DFT results

WTiS2Te2 in P-6m2, hexagonal
functional: PBE+D3(BJ)
energy of formation: -0.66 eV per atom

GeIn2S2Te2 in I-4m2
functional: PET-MAD-S 1.6 (machine-learned potential)
energy of formation: -0.27 eV per atom

BiOF in Fddd, orthorhombic
functional: PBEsol
energy of formation: -1.85 eV per atom

Ti6VSiC4 in P-6m2, hexagonal
functional: r2SCAN
energy of formation: -0.81 eV per atom

orthorhombic SiS2 in Ibam
functional: PBE+D3
energy of formation: -0.73 eV per atom
observed: formation enthalpy -250.6 kJ/mol, or -0.8658 eV/atom (298 K)

ordered Sc0.5Ga0.5N in Imma, orthorhombic
functional: PBE
remark: doubtful: it includes the strain energy of another functional's geometry
energy of formation: -0.90 eV per atom

Ga4NAs3 in Cmmm, orthorhombic
functional: PBE
energy of formation: 0.19 eV per atom

Ba2ZrTiO6 in Fm-3m
functional: PBE
remark: doubtful: it includes the strain energy of another functional's geometry
energy of formation: -3.17 eV per atom

AuSi4 in Ccce, orthorhombic
functional: r²SCAN+SOC
remark: doubtful: it includes the strain energy of another functional's geometry
energy of formation: 0.38 eV per atom

VFeCl6, sheet
functional: revPBE
energy of formation: -1.06 eV per atom

SrSc2B2O7 in R32, rhombohedral
functional: r2SCAN
energy of formation: -3.20 eV per atom

La5Fe4Ni2Zn11 in Cmmm, orthorhombic
functional: PBE
energy of formation: -0.20 eV per atom

MnCoNi2 in Pmmm, orthorhombic
functional: SevenNet-0 (machine-learned potential)
energy of formation: 0.02 eV per atom

InAlAsSb in R3m, rhombohedral
functional: PBE
energy of formation: -0.18 eV per atom

ThCr2Si2-type LaCo2P2 in I4/mmm
functional: RPBE
remark: doubtful: it includes the strain energy of another functional's geometry
energy of formation: -0.91 eV per atom

GeInGa3Te7 in P3m1
functional: PET-OMAD-S (machine-learned potential)
remark: doubtful: it includes the strain energy of another functional's geometry
energy of formation: -0.17 eV per atom

ScGdCuO4 in Cmcm, orthorhombic
functional: r2SCAN
remark: doubtful: it includes the strain energy of another functional's geometry
energy of formation: -2.82 eV per atom

VTiSi2 in P21/m
functional: PBEsol
remark: doubtful: it includes the strain energy of another functional's geometry
energy of formation: -0.64 eV per atom

Ca3ScCoO6 in R-3c, rhombohedral
functional: PBE+U
energy of formation: -3.05 eV per atom

AgAu4Sb in P-6m2
functional: BLYP
energy of formation: 0.08 eV per atom

Mg2SeS in P63mc
functional: PBEsol
energy of formation: -1.31 eV per atom

CoCuAl2 in Pmc2_1, orthorhombic
functional: PBEsol
energy of formation: -0.34 eV per atom

CsMn2P2 in I4/mmm, tetragonal
functional: MS2
remark: doubtful: it includes the strain energy of another functional's geometry
energy of formation: -0.45 eV per atom

Rb4PtNiH4 in P4/mmm, tetragonal
functional: PBE
remark: doubtful: it includes the strain energy of another functional's geometry
energy of formation: -0.10 eV per atom

Os2CdZn4Ga in R-3m, rhombohedral
functional: RPBE
energy of formation: 0.30 eV per atom

Al4NPAs2 in R3m, rhombohedral
functional: r2SCAN
energy of formation: -0.60 eV per atom

BaCaHf2O6 in P4/mmm, tetragonal
functional: PBE
energy of formation: -3.25 eV per atom

Ti3SiS8 in R-3m, rhombohedral
functional: LDA
energy of formation: -1.21 eV per atom

MgScGaO4 in R3m, rhombohedral
functional: BLYP
remark: doubtful: it includes the strain energy of another functional's geometry
energy of formation: -2.82 eV per atom

ordered Hg0.5Zn0.5Te in R3m, rhombohedral
functional: AM05
energy of formation: -0.22 eV per atom

CuAu-ordered CuInS2 in P-4m2, tetragonal
functional: PET-OMAD-S (machine-learned potential)
energy of formation: -0.51 eV per atom
observed: CuInS2 (I-42d): formation enthalpy -222 kJ/mol, or -0.574 eV per atom (give or take 0.034, from 902 to 1,110 K, by Knudsen-cell mass spectrometry)

In3P2As in P3m1
functional: r2SCAN
energy of formation: -0.38 eV per atom